Formula; Symmetry; System; Method; Result; expt.
Ge3Si; No. 115; P = 8 GPa; r²SCAN; "cell parameter a 3.857 Å; length of lattice vector c 5.444 Å; mass per unit volume 5.042 g cm⁻³; average nearest-neighbor distance 2.351 Å; minimum first-shell distance around Ge 2.342 Å; longest Ge–neighbour distance in the first coordination sphere 2.379 Å"; -
SnZnSeTe; P63mc; -; r²SCAN+rVV10; "cell parameter a 4.061 Å; length of lattice vector c 16.65 Å; mass per unit volume 5.454 g cm⁻³; average nearest-neighbor distance 2.628 Å"; -
IrBa2O4; No. 139; -0.5% uniaxial strain parallel to [110]; r²SCAN; "cell parameter a 4.005 Å; length of lattice vector c 13.37 Å; mass per unit volume 8.224 g cm⁻³; average nearest-neighbor distance 2.213 Å; minimum first-shell distance around Ba 2.683 Å; longest Ba–neighbour distance in the first coordination sphere 2.844 Å"; unstrained IrBa2O4 (K2NiF4-type layered perovskite, tetragonal, I4/mmm): a = 4.03, c = 13.333 Å
VYB4; No. 191; -; r²SCAN; "cell parameter a 3.086 Å; length of lattice vector c 7.024 Å; mass per unit volume 5.249 g cm⁻³; average nearest-neighbor distance 2.024 Å"; -
SnIn2CaO6; No. 146; P = 12 GPa; HSE; "cell parameter a 5.427 Å; length of lattice vector c 14.27 Å; mass per unit volume 6.632 g cm⁻³; average nearest-neighbor distance 2.065 Å; minimum first-shell distance around Ca 2.197 Å; longest Ca–neighbour distance in the first coordination sphere 2.375 Å"; -
BiInRb2I6; No. 146; P = 1 GPa; GGA-PBEsol; "cell parameter a 8.667 Å; length of lattice vector c 19.89 Å; mass per unit volume 4.837 g cm⁻³; average nearest-neighbor distance 3.164 Å; minimum first-shell distance around I 3.043 Å; longest I–neighbour distance in the first coordination sphere 3.177 Å"; -
Nb4Ta3; No. 139; biaxially strained by +1.5% in the (110) plane; r²SCAN; "cell parameter a 3.297 Å; length of lattice vector c 23.44 Å; mass per unit volume 11.93 g cm⁻³; average nearest-neighbor distance 2.833 Å; minimum first-shell distance around Nb 2.826 Å; longest Nb–neighbour distance in the first coordination sphere 2.909 Å"; -
SnCdSiO5; No. 15; -; HSE; "cell parameter a 6.867 Å; b-axis lattice constant 8.669 Å; length of lattice vector c 7.313 Å; mass per unit volume 5.705 g cm⁻³; average nearest-neighbor distance 1.783 Å; β angle of the conventional unit cell 114.9 °"; -